Q: What does BEEF-vdW give for Zr8OsRu in P-1?
A: The ΔHf is -0.26 eV/atom.

Q: What does HSE06 give for FrLuS2(11-20) in R-3m (7.9 Å thick layer)?
A: The E_vac − E_VBM is 4.69 eV.

Task: estimate the HSE06 result for Rb4BeP2(11-20) in R-3m (8.6 Å thick layer).
Answer: γ_surf 0.31 J/m²

Q: What does r2SCAN give for AgCuF6(10-10) in R-3 (6.1 Å thick layer) (remark: doubtful)?
A: The maximum spin magnetic moment on a single atom is 1.056 μ_B.

Task: estimate the MACE-MPA-0 (machine-learned potential) result for In2Ge2O7 in Fd-3m.
Answer: average volume per atom 10.9 Å³ per atom
In the lab, In2Ge2O7 (C2/m) shows a volume of 12.73 Å³/atom (300 K, diffraction).

Task: estimate the r2SCAN+rVV10 result for Fe2Ni3Cu(110) in P4/mmm (10.5 Å thick layer).
Answer: average DOS within approximately ±0.2 eV of the Fermi level 0.734 states/eV per atom, spin polarization near the Fermi level -60.02 % and maximum spin magnetic moment on a single atom 3.277 μ_B

Task: estimate the HSE06 result for the neutral point defect Zn_La (site 1 of 2) in La3Ag3Zn8 in C2/m (simulation box of 28 atoms).
Answer: average DOS within approximately ±0.4 eV of the Fermi level 0.411 states/eV per atom

Task: estimate the vdW-DF3-opt1 result for a neutral Zr vacancy (next to 1 Nb, 12 Zn and 3 Zr) in HfZr2NbZn8 in Cm (36-atom cell, from the pure elements) (remark: doubtful: it includes the strain energy of another functional's geometry).
Answer: formation energy 2.09 eV

Task: estimate the rVV10 result for the point defect Cl_Se (site 2 of 5) in Ga4Al4Te3Se5 in P3m1 (1 out of 20) (remark: doubtful).
Answer: energy of substitution 0.45 eV

Task: estimate the r2SCAN+rVV10 result for the point defect Ga_Ge (site 1 of 2) in Ge3Si5 in I-42m (1 out of 12).
Answer: energy of substitution 0.54 eV

Task: estimate the revTPSS result for the point defect In_Si (site 1 of 2) in alpha-strontium metasilicate in C2/c (1 out of 6).
Answer: M_tot per cell 0.997 μ_B and maximum spin magnetic moment on a single atom 0.156 μ_B

Q: What does LDA give for manganese monogermanide(10-10) in P6/mmm (15.9 Å thick layer)?
A: The WF is 4.14 eV.

Q: What does LDA give for the point defect Nb_Pt (site 1 of 2) in a sheet of HfTiPt2Se8 (1 out of 4) (remark: doubtful: the moment doesn't fit the electron count, so bands are partly filled on this k-mesh)?
A: The M_tot per cell is 0.778 μ_B and the maximum spin magnetic moment on a single atom is 0.236 μ_B.

Task: estimate the HSE06 result for Cd3Zn3S2Se4 in Pm.
Answer: calculated bandgap energy 1.76 eV

Q: What does r2SCAN+D3(BJ) give for the (010) surface of MgZn3O4 in P21/m (4.5 Å film)?
A: The EA is 4.57 eV.

Q: What does LDA give for HfCoGe(100) in Pnma (16.0 Å thick layer)?
A: The average DOS within approximately ±0.2 eV of the Fermi level is 0.730 states/eV per atom.

Task: estimate the SevenNet-0 (machine-learned potential) result for Rh3Co3Ru2 in P2/m.
Answer: average volume per atom 12.9 Å³ per atom

Task: estimate the MACE-MPA-0 (machine-learned potential) result for Hf2NbSb in P4/mmm.
Answer: C44 59.83 GPa and ν_VRH 0.295

Q: What does r2SCAN give for CaIrPtSi2(100) in P4/nmm (8.2 Å thick layer)?
A: The average DOS within approximately ±0.2 eV of the Fermi level is 0.489 states/eV per atom.

Q: What does r2SCAN give for a (100)-oriented slab of CaMgPt2Al (approximately 10 Å thick, with Ga on the outermost Al sites) (remark: doubtful)?
A: The average DOS within approximately ±0.2 eV of the Fermi level is 0.379 states/eV per atom.

Task: estimate the r2SCAN result for the point defect Zn_Al in Ba2WAlO6 in Fm-3m (1 out of 4).
Answer: average DOS within approximately ±0.4 eV of the Fermi level 0.359 states/eV per atom

Q: What does r2SCAN+D3(BJ) give for Sb3AsTe3 in Pm (remark: doubtful: it includes the strain energy of another functional's geometry)?
A: The E_mix (ref. Sb4Te3 and As4Te3, both R-3m) is 3.366 meV atom⁻¹.

Q: What does HSE06 give for Hf2Ta2Se2Te5S in Cm (remark: doubtful: it includes the strain energy of another functional's geometry)?
A: The E_mix (ref. HfTaSeTe3 and HfTaSeS3, both Pm) is -16.76 meV atom⁻¹.

Q: What does LDA give for the neutral point defect C_Cl in a sheet of CoC4N2H4Cl2 (simulation box of 26 atoms)?
A: The M_tot per cell is 3 μ_B and the maximum spin magnetic moment on a single atom is 1.421 μ_B.

Q: What does r2SCAN give for Ba2NiGe(11-20) in R3m (6.4 Å thick layer)?
A: The γ_surf is 0.55 J/m².

Task: estimate the PBEsol result for Ti5NbZn6 in Immm.
Answer: average volume per atom 14.9 Å³ per atom

Q: What does PBEsol give for the point defect Pb_Ga (site 2 of 2) in monoclinic gallium sesquisulfide in Cc (1 out of 12)?
A: The M_tot per cell is 1 μ_B and the maximum spin magnetic moment on a single atom is 0.237 μ_B.

Q: What does r2SCAN give for ZrNiGa(10-10) in P-62m (17.7 Å thick layer)?
A: The γ_surf is 2.27 J/m².

Q: What does r2SCAN give for the point defect Sn_Pt (site 3 of 3) in tetragonal Pt3Al in P4/mbm (1 out of 24)?
A: The average DOS within approximately ±0.4 eV of the Fermi level is 0.399 states/eV per atom.

Q: What does HSE06 give for BeZnS2(010) in Cm (3.6 Å thick layer)?
A: The EA is 2.38 eV.

Task: estimate the r2SCAN result for LaRhSn2 in C2/m.
Answer: a 17.87 Å, lattice constant b 9.697 Å and lattice parameter c 4.684 Å

Q: What does PET-OMAD-S+D3(BJ) (machine-learned potential) give for BiSb3SeTe5 in Cm?
A: The average volume per atom is 29.3 Å³ per atom.